| Crystal | Space group | Case | experimental value | Functional | Remark | Result |
|---|---|---|---|---|---|---|
| Co2CuNi | I4/mmm, #139 | - | - | LDA (VWN) | - | DOS within ~0.2 eV of E_F 1.185 states/eV per atom; average Fermi velocity 2.625 10⁵ m/s; electron spin polarization in an energy window around E_F -70.81 %; highest spin moment of any atom 1.609 μB |
| NbS2Se2V | P3m1, #156 | at 1.5 GPa | - | DFT-LDA | - | DOS within ~0.2 eV of E_F 0.719 states/eV per atom; electron spin polarization in an energy window around E_F -7.14 %; highest spin moment of any atom 0.702 μB |
| AlAs3La2 | P-6m2, #187 | on the lattice of Y2AlAs3 | - | GGA-PBE | - | DOS within ~0.2 eV of E_F 0.578 states/eV per atom |
| ordered Hf0.25Zr0.75C | P4/mmm, #123 | +0.5% biaxial strain in the (001) plane | - | GGA-PBE | - | DOS within ~0.2 eV of E_F 0.146 states/eV per atom |
| GeNiRuSi | Pm, #6 | -2% biaxial strain in the (001) plane | - | GGA-PBE | doubtful | DOS within ~0.2 eV of E_F 0.303 states/eV per atom |
| AlGa2N2Sb | P3m1, #156 | - | - | GGA-PBEsol | doubtful | DOS within ~0.2 eV of E_F 0.215 states/eV per atom |
| AuLi2Ti | P4/mmm, #123 | - | - | GGA-PBE | - | DOS within ~0.2 eV of E_F 0.711 states/eV per atom; average Fermi velocity 2.999 10⁵ m/s; electron spin polarization in an energy window around E_F -3.81 %; highest spin moment of any atom 1.067 μB |
| Al2CNTi4 | P-3m1, #164 | - | - | SCAN | - | DOS within ~0.2 eV of E_F 0.434 states/eV per atom |
| ordered Hf0.5Zr0.5 | P-6m2, #187 | +2% biaxial strain in the (0001) plane | - | r2SCAN meta-GGA | - | DOS within ~0.2 eV of E_F 0.741 states/eV per atom; average Fermi velocity 3.933 10⁵ m/s; strain energy E_s 11.00 meV per atom; ⟨σ_∥⟩ (tension positive) 3.807 GPa |
| AgIn4 | P-6m2, #187 | - | - | DFT-LDA | doubtful | DOS within ~0.2 eV of E_F 0.330 states/eV per atom |
| CdI2-type FeBr2 | P-3m1 | - | ordered moment 4.4 μB (CdI2-type, for Fe) | DFT-LDA | - | DOS within ~0.2 eV of E_F 1.030 states/eV per atom; average Fermi velocity 1.078 10⁵ m/s; electron spin polarization in an energy window around E_F -100 %; highest spin moment of any atom 3.452 μB |
| CHf2Si | Imm2, #44 | - | - | GGA-PBEsol | - | DOS within ~0.2 eV of E_F 0.717 states/eV per atom; average Fermi velocity 3.345 10⁵ m/s |
| Ge2NiTi | Pmn21, #31 | -1.5% biaxial strain in the (001) plane | - | r2SCAN meta-GGA | - | DOS within ~0.2 eV of E_F 0.443 states/eV per atom; strain energy E_s 5.461 meV per atom; ⟨σ_∥⟩ (tension positive) -3.657 GPa |
| sudburyite (PdSb) | P63/mmc, #194 | - | - | GGA-PBEsol | - | DOS within ~0.2 eV of E_F 0.461 states/eV per atom; average Fermi velocity 7.578 10⁵ m/s; direction-averaged Drude plasma frequency 6.780 eV; intraband plasma energy for polarisation parallel to the basal plane 6.853 eV; ω_p ∥ c 6.632 eV; bulk resistivity × MFP, directional mean 10.14 10⁻¹⁶ Ω m² |
| FeCoPtNi | Pmmm | +1% biaxial strain in the (001) plane | - | DFT-LDA | - | DOS within ~0.2 eV of E_F 0.808 states/eV per atom; electron spin polarization in an energy window around E_F -38.36 %; highest spin moment of any atom 2.796 μB |
| C3Si5 | Cm, #8 | - | - | optB88-vdW | - | DOS within ~0.2 eV of E_F 0.100 states/eV per atom |
| Hf2Mo3N5 | R-3m, #166 | - | - | GGA-PBEsol | - | DOS within ~0.2 eV of E_F 0.557 states/eV per atom |
| CdS3Sn | R3m, #160 | +3% uniaxial strain along [1-100] | - | DFT-LDA | - | DOS within ~0.2 eV of E_F 0.229 states/eV per atom; strain energy E_s 3.715 meV per atom; uniaxial stress (tension positive) 2.060 GPa |
| CsCl-type AgLi | Pm-3m, #221 | - | - | r2SCAN meta-GGA | - | DOS within ~0.2 eV of E_F 0.281 states/eV per atom; Hill shear modulus 12.73 GPa; VRH Young's modulus 34.94 GPa; elastic constant C11 48.45 GPa; elastic constant C12 44.10 GPa; elastic constant C44 32.75 GPa |
| Cd2InN | Cmcm | - | - | GGA-PBE | - | DOS within ~0.2 eV of E_F 0.269 states/eV per atom |
| Fe7Ni | Im-3m, #229 | +3% uniaxial strain along [110] | - | GGA-PBE | doubtful | DOS within ~0.2 eV of E_F 0.938 states/eV per atom |
| AuNi | R-3m, #166 | -3% biaxial strain in the (0001) plane | - | GGA-PBE | - | DOS within ~0.2 eV of E_F 1.197 states/eV per atom; average Fermi velocity 3.030 10⁵ m/s; electron spin polarization in an energy window around E_F -64.83 %; highest spin moment of any atom 0.427 μB; strain energy E_s 23.47 meV per atom; ⟨σ_∥⟩ (tension positive) -9.475 GPa |
| C2HgPbTi4 | P-6m2, #187 | - | - | r2SCAN+rVV10 | - | DOS within ~0.2 eV of E_F 0.351 states/eV per atom |
| Hf4ZnSn | C2/m | +1.5% biaxial strain in the (001) plane | - | GGA-PBEsol | - | DOS within ~0.2 eV of E_F 0.451 states/eV per atom; strain energy E_s 4.341 meV per atom; ⟨σ_∥⟩ (tension positive) 2.520 GPa |